Sr2CoWS6 in Fm-3m, #225, under 4 GPa pressure; rVV10; largest single-site spin moment (m_max): 0.858 μ_B
WMoReS6, 2D sheet, uniaxial strain ε_yy = -2.4%, y in-plane and ⊥ shortest lattice vector; PBEsol; computed band gap: 0.00 eV
Nb3VC2N2 in Cm, #8, uniaxial [001] strain of +1%; PBEsol; length of lattice vector a: 7.493 angstrom; cell parameter along the b axis: 2.938 angstrom; lattice parameter c: 7.658 angstrom; crystal density: 7.554 g cm⁻³; mean distance to the closest neighbouring atom: 2.150 angstrom; d_min(C–first shell): 2.146 angstrom
Al6P5As in P-4m2, #115, under 4 GPa pressure; PBEsol; dilatation ΔV/V: -4.242 %
AuCuSn2 in P-6m2, #187, (0001)-plane biaxial strain: -1.6%; PBE; length of lattice vector a: 4.241 angstrom; lattice parameter c: 10.85 angstrom; crystal density: 9.783 g cm⁻³; mean distance to the closest neighbouring atom: 2.688 angstrom; d_min(Cu–first shell): 2.506 angstrom; longest Cu–X distance (X = first-shell neighbor): 2.750 angstrom
BiVO4 in I-4m2, #119, under 5 GPa pressure; PBE; mean atomic volume: 14.1 Å^3/atom; vs lab value: BiVO4 (Pbcn) at ambient pressure: volume 13.46 Å³/atom (diffraction)
PdIrGe in P63/mmc, #194; LDA (remark: without LO-TO splitting); highest Γ-point phonon frequency: 249 cm^-1
Al2InGaO6 in R3, #146, uniaxial [11-20] strain of +1.6%; PBEsol; length of lattice vector a: 5.021 angstrom; lattice parameter c: 13.30 angstrom; crystal density: 5.681 g cm⁻³; mean distance to the closest neighbouring atom: 1.913 angstrom; d_min(In–first shell): 2.074 angstrom; longest In–X distance (X = first-shell neighbor): 2.308 angstrom
hexagonal CdSe; BLYP; single-crystal elastic constant C33: 70.13 GPa; single-crystal elastic constant C44: 11.97 GPa; Poisson's ratio (Voigt–Reuss–Hill average): 0.337; v_L (polycrystal): 3.421 km/s; transverse wave speed c_T in a polycrystalline solid: 1.698 km/s; Θ_D (elastic): 179.4 K; vs lab value: C33 83.55 GPa (hexagonal, single crystal, 298 K), C44 13.17 GPa (hexagonal, single crystal, constant electric field), Poisson's ratio 0.37, longitudinal speed of sound 3.68 km/s (polycrystal, 295 K, ultrasonic pulse-echo), transverse speed of sound 1.54 km/s (300 K), Debye temperature 181 K
Mo4S7Se in Pm, #6, (001)-plane biaxial strain: -3%; GFN1-xTB (tight binding) (remark: doubtful: it relaxed to a cell whose proportions differ from the given one's by over 8%); mean atomic volume: 17.3 Å^3/atom
YBiV2O8 in I-4, #82; RPBE; computed direct band gap: 2.532 eV; vs lab value: Bi0.5Y0.5VO4 (alloy, I41/amd): band gap 2.7 eV (diffuse reflectance onset)
AgZnSi in P-6m2, #187; rSCAN; density of electronic states g(E) within roughly 0.2 eV on either side of the Fermi level: 0.189 states/eV per atom
Hf2ZrSnO8 in P-4m2, #115; PBE; CBM effective mass: 0.44 m_e
ErReAg4 in F-43m, #216; PBEsol; mean atomic volume: 18.0 Å^3/atom
MgZn3O4 in Pmm2, #25, (001)-plane biaxial strain: -0.75%; BLYP+D3 (remark: doubtful); directionally averaged hole effective mass (harmonic mean): 0.632 m_e
Pd3Fe in Pm-3m, #221, with the lattice vectors of Ni3Fe; PBE; Θ_D (elastic): 528.3 K
CuO in P42/mmc, -1% uniaxial strain along [110]; AM05; mean atomic volume: 10.8 Å^3/atom; vs lab value: unstrained CuO (C2/c): volume 10.11 Å³/atom (diffraction)
Ni in Fm-3m, #225; PBE; mean atomic volume: 11.0 Å^3/atom; vs lab value: volume 10.94 Å³/atom (293 K, diffraction)
PbCaTi2O6 in P4/mmm; GW (G0W0@PBE); computed band gap: 3.15 eV
CrNbO4 in Cmmm, #65, with the lattice vectors of TiNbO4; PBE; density of electronic states g(E) within roughly 0.2 eV on either side of the Fermi level: 0.201 states/eV per atom; spin polarisation near the Fermi level: 86.53 %; largest single-site spin moment (m_max): 2.326 μ_B
Ag5Ti2F13 in C2/m, #12, (001)-plane biaxial strain: +0.5%; PBEsol; E_strain: 0.149 meV/atom; avg. in-plane stress (+ = tension): 0.379 GPa
Rb2InCuCl6 in Fm-3m, +1.2% biaxial strain in the (001) plane; PBEsol; E_strain: -0.083 meV/atom; avg. in-plane stress (+ = tension): 0.135 GPa
AlCl3 in R-3c; GW (G0W0@PBE); computed band gap: 5.40 eV
Mn in Im-3m; PBE (remark: not the ground state); mean atomic volume: 10.9 Å^3/atom; vs lab value: Mn (I-43m): volume 12.21 Å³/atom (298 K, diffraction)